PW91+SOC predicts that rock-salt niobium carbide in Fm-3m has a D(E) averaged from about 0.2 eV below to about 0.2 eV above E_F of 0.354 states/eV per atom and an average Fermi velocity of 8.202 10⁵ m/s.

DFT-PBEsol gives MnCo6Pt in P4/mmm (+0.75% biaxial strain in the (100) plane) an average volume per atom of 11.1 Å³ per atom.

DFT-PBEsol gives a sheet of GaSbSeTe2 an average nearest-neighbour interatomic distance of 2.823 angstrom, a vertical height h between the lowest and highest atoms of 6.593 angstrom, an a-axis length of 4.033 angstrom and a mean distance d_avg of the 6 nearest atoms from the Ga site of 2.777 angstrom.

DFT-PBE predicts that tetragonal CdClI2Rb in P4/mmm (at a pressure of 4 GPa) has a computed lowest direct band-gap energy E_dir of 0.929 eV.

DFT-PBE gives orthorhombic YScAl2N4 (yttrium scandium aluminum nitride) in Pmm2 (-2.25% equibiaxial strain in (100)) a computed lowest direct band-gap energy E_dir of 0.933 eV.

RPBE gives orthorhombic strontium stannate in Pnma a hole effective mass (harmonic mean over directions) of 2.041 m₀.

optB88-vdW gives tetragonal ordered Sr0.5Ca0.5HfO3 in I-42m (remark: doubtful: it includes the strain energy of another functional's geometry) a formation enthalpy of -3.73 eV atom⁻¹.

PBE0 gives GeSi7 in P-4m2 (-3% biaxial strain in the (001) plane, other dimensions held) a computed lowest direct band-gap energy E_dir of 1.988 eV.

PET-MAD-S 1.6 (machine-learned potential) gives trigonal ordered Ge0.875Si0.125 in P3m1 (+2% equibiaxial strain in (0001)) a lowest Γ-point phonon frequency excluding acoustic modes (imaginary reported as negative) of 50.37 cm-1.

DFT-PBE predicts that tetragonal yttrium chromate(V) in I41/a (-2% equibiaxial strain in (001)) has a computed band gap of 0.00 eV.

DFT-r2SCAN gives KSbSe2 in P2/c (-4.5% biaxial strain in the (100) plane) a computed band gap of 1.18 eV.

DFT-r2SCAN gives germanium (remark: doubtful: it includes the strain energy of another functional's geometry) a ΔE (vs. P43212 phase) of -167.9 meV/atom.

DFT-PBE predicts that monoclinic La2Fe3AlSi (lanthanum iron aluminum silicide) in P21/c has a largest atomic spin magnetic moment of 1.960 μB.

vdW-DF-cx gives tetragonal Sr2HfTaO6 (strontium hafnium tantalum oxide) in P4/mmm (remark: doubtful: it includes the strain energy of another functional's geometry) a formation enthalpy of -3.48 eV atom⁻¹.

PBE+D3(BJ) gives hexagonal PSe2Te2Y in P-6m2 a D(E) averaged from about 0.2 eV below to about 0.2 eV above E_F of 0.431 states/eV per atom.

LAK predicts that InAl3P2Sb2 in R3m (remark: doubtful: it includes the strain energy of another functional's geometry) has a formation enthalpy of -0.38 eV atom⁻¹.

DFT (LDA) predicts that orthorhombic Rh-Co compound RhCo11 in Pmm2 (at a pressure of 10 GPa) has a net spin moment of 1.38 μ_B/atom.

MEAM (force field) gives FeCo4Ni3 in P3m1 a lowest Γ-point phonon frequency excluding acoustic modes (imaginary reported as negative) of 56.82 cm-1.

revPBE+SOC predicts that zinc-blende Si0.5Sn0.5 has a computed lowest direct band-gap energy E_dir of 0.216 eV.

MACE-MPA-0 (machine-learned potential) predicts that K3Sb2Cl9 in P321 (-3% biaxial strain in the (0001) plane) has a ΔE vs. the undeformed cell of 3.159 meV/atom and a ⟨σ_∥⟩ (tension positive) of -0.496 GPa.

DFT-r2SCAN gives orthorhombic ordered Cd0.5Zn0.5S0.5Se0.5 in Pmm2 an average volume per atom of 23.9 Å³ per atom.

DFT-PBEsol predicts that rhombohedral MgZn5O6 (magnesium zinc oxide) in R3 (+2% equibiaxial strain in (0001)) has an a-axis length of 5.728 angstrom, a c-axis lattice parameter of 15.28 angstrom, a mass density of 5.130 g/cm³, an average nearest-neighbour interatomic distance of 1.986 angstrom, a shortest bond length from O to its first coordination sphere of 1.985 angstrom and a distance from oxygen to the furthest atom in its first coordination sphere of 2.008 angstrom.

PBE+D3(BJ) predicts that trigonal germanium diselenide in P-3m1 has an average volume per atom of 22.2 Å³ per atom.

In the lab, unstrained BP (F-43m) shows a volume of 11.77 Å³/atom (diffraction). PET-MAD-S 1.6 (machine-learned potential) predicts that cubic boron phosphide (+1.6% equibiaxial strain in (001)) has an average volume per atom of 12.0 Å³ per atom.

HSE06@PBE gives monoclinic ordered AuCl0.25I0.75 in Cm (at a pressure of 0.5 GPa) a computed band gap of 2.46 eV.

DFT-PBEsol predicts that rhombohedral Ru-Co compound RuCo in R-3m (constrained to the RuIr lattice) has a D(E) averaged from about 0.2 eV below to about 0.2 eV above E_F of 1.722 states/eV per atom, an average Fermi velocity of 3.387 10⁵ m/s, a spin polarization near E_F of -19.94 % and a largest atomic spin magnetic moment of 1.476 μB.

DFT-PBEsol predicts that monoclinic CuAlW2O8 (copper aluminum tungsten oxide) in P2 has a formation enthalpy of -2.15 eV atom⁻¹.

Stillinger-Weber (force field) gives trigonal ordered CdS0.25Se0.25Te0.5 in P3m1 (+1.5% equibiaxial strain in (0001)) a ΔE vs. the undeformed cell of 3.961 meV/atom and a ⟨σ_∥⟩ (tension positive) of 1.401 GPa.

DFT-r2SCAN gives orthorhombic ordered Zr0.75Hf0.25O2 in Pmm2 (uniaxial [001] strain of +2%) an a-axis length of 3.586 angstrom, a cell parameter along the b axis of 7.169 angstrom, a c-axis lattice parameter of 5.317 angstrom, a mass density of 7.048 g/cm³, an average nearest-neighbour interatomic distance of 2.060 angstrom and a shortest bond length from O to its first coordination sphere of 2.050 angstrom.

Measurements on Li3CuO3 (phase not stated) find a band gap of 0.88 eV (298 K, n-type). DFT (LDA) predicts that tetragonal Li3CuO3 (lithium copper oxide) in P42/mnm (-3% equibiaxial strain in (001)) has a computed band gap of 0.93 eV.

DFT-PBE predicts that monoclinic ordered Ba0.5Sr0.5TiO3 in Pm (-1.2% equibiaxial strain in (001)) has an average volume per atom of 12.9 Å³ per atom.

When Ti2O3 (R-3c) at ambient pressure is measured, the volume is 10.53 Å³/atom (diffraction). DFT-PBE gives rhombohedral titanium(III) oxide in R-3m (at a pressure of 1.5 GPa) an average volume per atom of 21.8 Å³ per atom.